Calculations on GaAs with GFN1-xTB (tight binding) yield a volume of 24.1 Å³/atom. Experiment gives GaAs (F-43m) a volume of 22.59 Å³/atom (diffraction). With PBEsol, we obtain for In$_{2}$AlGaSb$_{3}$As [Cm] a shear modulus (Hill average) of 25.96 GPa, a Young's modulus (Hill average) of 66.38 GPa, a Poisson's ratio (Hill average) of 0.279, a Vickers hardness (empirical estimate) of 3.919 GPa, a longitudinal speed of sound in a polycrystal of 3.993 km/s and a transverse speed of sound in a polycrystal of 2.212 km/s. Calculations on VWN$_{2}$ [Amm2] (uniaxial strain ε = +1.5% along [001]) with PET-MAD-S 1.6 (machine-learned potential) yield a volume of 9.5 Å³/atom. Calculations on Cr$_{6}$RuIrN$_{2}$ [P4/mmm] with PBE yield a lattice constant a of 3.808 Å, a lattice constant c of 7.619 Å, a density of 9.518 g/cm³, a mean distance to the nearest neighbour of 2.061 Å, a shortest distance from Ir to its first shell of neighbours of 2.693 Å and a longest distance from Ir to its first shell of neighbours of 2.696 Å. With PBE, we obtain for zinc-blende ZnS (at p = 6 GPa) a lattice constant a of 5.314 Å, a density of 4.313 g/cm³, a mean distance to the nearest neighbour of 2.301 Å, a shortest distance from S to its first shell of neighbours of 2.301 Å, a longest distance from S to its first shell of neighbours of 2.301 Å and a change in volume of -7.038 %. Measurements on ZnS (sphalerite, F-43m) at ambient pressure find a = 5.409 Å (298 K) and a density of 4 g/cm³ (298 K). Calculations on MgCdZn$_{2}$O$_{4}$ [Amm2] (-2.4% (001) biaxial strain) with PBEsol+D3 yield a calculated band gap of 0.72 eV. Calculations on Ti$_{2}$Co$_{3}$Al$_{3}$ [P-4m2] (-0.75% (001) biaxial strain) with PBE yield a density of states within about 0.2 eV of the Fermi level of 0.992 states/eV per atom, an energy relative to the unstrained cell of 1.079 meV/atom and a mean in-plane stress, positive in tension of -1.575 GPa. Calculations on Li$_{3}$Ag$_{3}$Sn$_{2}$ [Pmm2] with SevenNet-0 (machine-learned potential) yield a lowest optical phonon at the zone centre (negative if imaginary) of 45.99 cm⁻¹.